Simulation summary

HfPtSe4 (space group C2/m), sheet, 1 layer | DFT-LDA (remark: doubtful: it includes the strain energy of another functional's geometry) | heat of formation -0.75 eV atom⁻¹
Cd₄SeS₃ (space group P-43m) | DFT (PBE) | heat of formation -0.63 eV atom⁻¹
TaNb₂Co₈Ni (space group Pmm2) | PET-OMat-S (machine-learned potential) | heat of formation -0.20 eV atom⁻¹
Al₅P₃As₂ (space group Imm2) | r2SCAN meta-GGA | heat of formation -0.70 eV atom⁻¹
Na₂Ag₄NbBiTe₈ (space group Amm2) | r2SCAN meta-GGA (remark: doubtful: it includes the strain energy of another functional's geometry) | heat of formation -0.28 eV atom⁻¹
In₃Al₂GaN₆ (space group Cm) | PET-OMat-S (machine-learned potential) | heat of formation -0.50 eV atom⁻¹
B2 AlRu (space group Pm-3m) | r2SCAN meta-GGA (remark: doubtful: it includes the strain energy of another functional's geometry) | heat of formation -0.72 eV atom⁻¹; vs experiment: formation enthalpy -124 kJ/mol (give or take 0.017, by direct synthesis calorimetry)
InTe (space group I4/mcm) | DFT (PBEsol) | heat of formation -0.25 eV atom⁻¹; vs experiment: formation enthalpy -71.2 kJ/mol, or -0.369 eV/atom (298.15 K, direct synthesis in a calorimetric bomb)
HfZr5N6 (space group C2/m) | PET-OMat-S (machine-learned potential) | heat of formation -1.82 eV atom⁻¹
Zr₂Ti₂VN₅ (space group Immm) | PET-OMat-S (machine-learned potential) (remark: not the ground state) | heat of formation -1.58 eV atom⁻¹
Cd₈Zn₄Se₃S₅Te₄ (space group P1) | DFT (PBEsol) | heat of formation -0.53 eV atom⁻¹
MgCuZn₂O₄ (space group Pm) | SevenNet-0 (machine-learned potential) | heat of formation -1.48 eV atom⁻¹
CuSnO₂ (space group P4mm) | DFT (PBE) (remark: doubtful: it includes the strain energy of another functional's geometry) | heat of formation -0.77 eV atom⁻¹
indium sesquitelluride (In₂Te₃) (space group Imm2) | DFT-LDA | heat of formation -0.25 eV atom⁻¹; vs experiment: In2Te3 (F-43m): formation enthalpy -0.3974 eV/atom
silicon(IV) oxide (SiO₂) (space group Cc) | PBE+D3(BJ) (remark: doubtful: it includes the strain energy of another functional's geometry) | heat of formation -2.73 eV atom⁻¹; vs experiment: formation enthalpy -907.4 kJ/mol (298.15 K, assessed thermochemical data)
hafnium(IV) oxide (HfO₂) (space group P4₂/nmc) | DFT (PBEsol) (remark: doubtful: it includes the strain energy of another functional's geometry) | heat of formation -3.63 eV atom⁻¹; vs experiment: HfO2 (phase not stated): formation enthalpy -1094 kJ/mol